We ran LDA on PtPdTeSe3 in Pc (remark: doubtful: it includes the strain energy of another functional's geometry) and found that its formation energy is -0.21 eV per atom.
We ran r2SCAN+D3(BJ) on MoSTe in R3m (under biaxial strain of -2.4% in the (0001) plane) and found that its strain normal to the (0001) plane is 1.512 %.
When InGa4P5 in I-4m2 is calculated with revPBE, the calculated band gap is 1.14 eV.
We ran PET-OMat-S (machine-learned potential) on TaVN$_2$ in P3m1 (remark: doubtful: it relaxed to a cell whose proportions differ from the given one's by over 8%) and found that its volume is 12.1 Å³ per atom.
When Hf3WC4 in Pm-3m is calculated with MACE-MPA-0 (machine-learned potential), the volume is 11.9 Å³ per atom.
We ran MACE-MPA-0 (machine-learned potential) on In2ScGaO6 in P-6m2 and found that its lowest optical phonon at the zone centre (negative if imaginary) is 75.21 cm⁻¹.
When Cd$_6$S$_3$SeTe$_2$ in P3m1 is calculated with PBE+D3(BJ) (remark: doubtful: it includes the strain energy of another functional's geometry), the formation energy is -0.51 eV per atom.
When Li2BrCl in Imma is calculated with r²SCAN, the formation energy is -1.95 eV per atom.
When Mg$_2$CdCaSe$_4$ in Cm (under biaxial strain of +2% in the (001) plane) is calculated with PBE+D3(BJ), the mean electron effective mass is 0.19 electron masses.
When Ga$_2$Sb$_3$N$_4$As in Imm2 is calculated with LDA, the formation energy is -0.07 eV per atom.
We ran GGA-PBEsol on W3MoO12 in Pmm2 (+0.75% biaxial strain in the (100) plane) and found that its calculated band gap is 0.31 eV.
We ran LDA on YTiO$_3$ in Pm$\bar{3}$m and found that its lowest optical phonon at the zone centre (negative if imaginary) is -112.8 cm⁻¹.
When SiGeO4 in I41md (-2% uniaxial strain along [001]) is calculated with GGA-PBEsol (remark: without LO-TO splitting), the highest zone-center phonon frequency is 884 cm⁻¹.
We ran LDA on Ta in Fm$\bar{3}$m and found that its volume is 17.7 Å³ per atom. In the lab, Ta (P-421m) shows a volume of 18.44 Å³/atom (295 K, diffraction).
When LiAlTe$_2$ in R3m is calculated with GGA-PBEsol, the hole mass (harmonic mean over directions) is 0.462 m_e.
We ran GGA-PBE on BaPbTiSnO6 in F-43m (+1.2% uniaxial strain along [001]) and found that its density is 7.413 g/cm³, its mean distance to the nearest neighbour is 2.174 Å, its shortest distance from O to its first shell of neighbours is 1.978 Å, its longest distance from O to its first shell of neighbours is 2.110 Å and its mean transverse strain is -0.334 %.
When Bi in P4/nmm (at 2 GPa) is calculated with GGA-PBEsol, the density of states within about 0.2 eV of the Fermi level is 0.541 states/eV per atom.
We ran LDA on Nb$_4$ZrN$_5$ in R$\bar{3}$m (with the lattice vectors of Hf$_4$ZrN$_5$) and found that its calculated band gap is 0.00 eV.
When HfZr$_2$O$_6$ in I4/mmm is calculated with SevenNet-0 (machine-learned potential), the volume is 11.2 Å³ per atom.
We ran GGA-PBEsol on Ti$_2$NbVO$_8$ in Cmm2 (P = 6 GPa) and found that its longest distance from Nb to its first shell of neighbours is 1.985 Å and its change in volume is -2.483 %.
When a freestanding sheet of Fe$_2$SbCl (with the lattice vectors of Fe$_2$AsCl) is calculated with GGA-PBEsol, the net magnetic moment is 1.23 μB per atom.
We ran PBE+U on warwickite-type MgFeBO$_4$ and found that its largest spin moment on one atom is 4.310 μB.
When Pb$_2$HfSnO$_6$ in Pmm2 is calculated with GGA-PBEsol, the formation energy is -2.01 eV per atom.
When PtBrCl in Cc (+1.5% biaxial strain in the (010) plane) is calculated with rev-vdW-DF2, the energy relative to the unstrained cell is 1.682 meV/atom and the mean in-plane stress, positive in tension is 0.808 GPa.